DFT results

At the DFT (r2SCAN) level, Y4N2BrCl5 [Cm] shows a reciprocal of the direction-averaged inverse hole effective mass of 2.612 m₀ and a ΔH_mix relative to Y2NCl3 (C2/m) and Y2NBr3 (C2/m) of -2.456 meV per atom.
At the r2SCAN+rVV10 level, CuLuO2 [R-3m] (remark: doubtful) shows a reciprocal of the direction-averaged inverse hole effective mass of 2.106 m₀.
According to DFT-PBEsol, SrBaGe2N4 [I-4] has a reciprocal of the direction-averaged inverse hole effective mass of 0.983 m₀, a G_Hill of 51.24 GPa, a modulus of elasticity (Hill average) of 133.7 GPa, an elastic tensor component C11 of 242.5 GPa, an elastic tensor component C12 of 75.94 GPa and an elastic tensor component C13 of 86.12 GPa.
According to DFT-PBEsol, GaCrAg2F8 [Cmmm] (remark: doubtful) has a reciprocal of the direction-averaged inverse hole effective mass of 4.417 m₀.
At the DFT-PBEsol level, ScGa3Al2P6 [C222] shows a reciprocal of the direction-averaged inverse hole effective mass of 0.640 m₀ and a ΔH_mix relative to Ga2AlP3 (C222) and Sc2AlP3 (C222) of 31.79 meV per atom.
According to r2SCAN+rVV10+SOC, CdPb5S6 [P-3m1] has a reciprocal of the direction-averaged inverse hole effective mass of 0.160 m₀.
At the DFT (r2SCAN) level, RhAsP [P2_1/c] shows a reciprocal of the direction-averaged inverse hole effective mass of 0.257 m₀ and a median of the optical transition energies of 3.134 eV.
At the DFT-PBEsol level, BaSr3Cu4O6 [P1] (remark: doubtful: two programs disagree under PBEsol) shows a reciprocal of the direction-averaged inverse hole effective mass of 3.588 m₀.
At the DFT-PBEsol level, Cs2ZnSbH [P21/m] (remark: doubtful) shows a reciprocal of the direction-averaged inverse hole effective mass of 0.334 m₀.
In experiments on ZnP2 (P21/c), the hole mass is 4.27 m_e (along a, exciton reflectivity and transmission spectra). According to hybrid DFT (HSE06), ZnP2 [Pna2_1] (remark: doubtful) has a reciprocal of the direction-averaged inverse hole effective mass of 0.412 m₀.
According to DFT (r2SCAN), PbCdSTe [R3m] has a reciprocal of the direction-averaged inverse hole effective mass of 0.465 m₀.
According to DFT (r2SCAN), Mg5SrSeS5 [P1] has a reciprocal of the direction-averaged inverse hole effective mass of 0.597 m₀ and a ΔH_mix relative to SrMg5Se6 (C2/m) and SrMg5S6 (C2/m) of 6.699 meV per atom.
According to r2SCAN+D3(BJ), an ultrathin sheet of Ti2ZrHf2S10 [C2/m] (1 ML) has a reciprocal of the direction-averaged inverse hole effective mass of 0.232 m₀.
At the PBEsol+D3 level, HgCaSrAs2 [Cmc2_1] (remark: doubtful: the gap is so narrow that the bands may be inverted) shows a reciprocal of the direction-averaged inverse hole effective mass of 0.088 m₀.
At the DFT (r2SCAN) level, Bi3CuO6 [P2/m] (remark: doubtful) shows a reciprocal of the direction-averaged inverse hole effective mass of 2.324 m₀.
According to DFT-PBEsol, ZrGeO4 [P2_1/c] has a reciprocal of the direction-averaged inverse hole effective mass of 1.897 m₀.
At the DFT (r2SCAN) level, SnAg2BaS2Se2 [C2] shows a reciprocal of the direction-averaged inverse hole effective mass of 0.420 m₀.
According to TASK, Na2CdSiSeS3 [Cm] has a reciprocal of the direction-averaged inverse hole effective mass of 1.103 m₀.
According to DFT (r2SCAN), Ag6AsPO8 [R3] has a reciprocal of the direction-averaged inverse hole effective mass of 2.064 m₀, a median of the optical transition energies of 7.028 eV and a ΔH_mix relative to Ag3PO4 (R3c) and Ag3AsO4 (R3c) of 2.417 meV per atom.
At the rev-vdW-DF2 level, Sb2OSSe [C2/m] (remark: doubtful) shows a reciprocal of the direction-averaged inverse hole effective mass of 0.477 m₀.
At the DFT-PBEsol level, Mg4Rb3CsP4 [I4mm] shows a reciprocal of the direction-averaged inverse hole effective mass of 0.723 m₀ and a ΔH_mix relative to CsMgP (P4/nmm) and RbMgP (P4/nmm) of 2.848 meV per atom.
According to DFT (r2SCAN), Mg2Ga2AlVS6Se2 [Cm] (remark: doubtful) has a reciprocal of the direction-averaged inverse hole effective mass of 3.373 m₀.
At the DFT (r2SCAN) level, GaHgCdLiTe4 [I-4] shows a reciprocal of the direction-averaged inverse hole effective mass of 0.266 m₀ and a ΔH_mix relative to LiHg2GaTe4 (I-42m) and LiCd2GaTe4 (I-42m) of 0.919 meV per atom.
According to DFT-PBEsol, Li2Na3SbO5 [Cm] (remark: doubtful) has a reciprocal of the direction-averaged inverse hole effective mass of 3.929 m₀.